Compound	Space group	Case	Functional	Result	lab value
GdMoN2S	Cmcm	-	DFT (PBE)	V/N 14.8 Å³ per atom	-
Na6Li6Mg	P6/mmm	-	r2SCAN meta-GGA	formation energy from the elements 0.09 eV per atom	-
Y3MnNi8	R-3m	-	r²SCAN, from the Fermi surface	average Drude plasma frequency 2.60 eV	-
layered LiFeO2	-	-	HSE06 hybrid DFT	formation energy from the elements -1.90 eV per atom	LiFeO2 (alloy, Fm-3m): formation enthalpy = -1.945 eV/atom (solution calorimetry)
FeAsSe	P21/c	-	r2SCAN meta-GGA	modulus of rigidity 111.9 GPa; Young's modulus 263 GPa	-
Pa2Ru3Ge	R-3m	-	r2SCAN meta-GGA	formation energy from the elements -0.60 eV per atom	-
CuZnGa4S8	P1	-	r2SCAN meta-GGA	theoretical direct gap Eg^dir 0.27 eV	-
Si4As2O11	Cm	-	r²SCAN+rVV10	net spin moment 0.00 μB/atom	-
FeB4	P42/nmc	-	DFT (PBE)	net spin moment 0.00 μB/atom	-
ordered Ba0.25Sr0.75O	Pm-3m	-	HSE06 hybrid DFT	theoretical band gap 3.93 eV	-
Mn2FeSbO6	R3	transition: Curie	r²SCAN+rVV10 fit to orders, mean field	mean-field estimate of the Curie point from Jij fitted to spin-configuration energies 735 K	-
VIr4	I4/m	-	DFT (PBE)	calculated density 19.17 g/cm3; signed distance to the hull of all other phases (positive above) 96 meV atom⁻¹; cohesive energy of the solid 7.26 eV per atom; Fermi-level density of states 0.94 per eV per atom	-
Mo2Mn4ZnAl	R-3m	-	DFT (PBE)	calculated density 8.18 g/cm3; signed distance to the hull of all other phases (positive above) 97 meV atom⁻¹; cohesive energy of the solid 4.12 eV per atom; Fermi-level density of states 0.69 per eV per atom	-
Rb4Bi5Se10	C2/m	-	r²SCAN+rVV10	formation energy from the elements -0.79 eV per atom	-
FeCoSi	P3m1	-	r2SCAN meta-GGA	net spin moment 1.00 μB/atom	-
Os2ZrSi	Fm-3m	-	r²SCAN+rVV10	modulus of rigidity 113 GPa; Young's modulus 297 GPa	-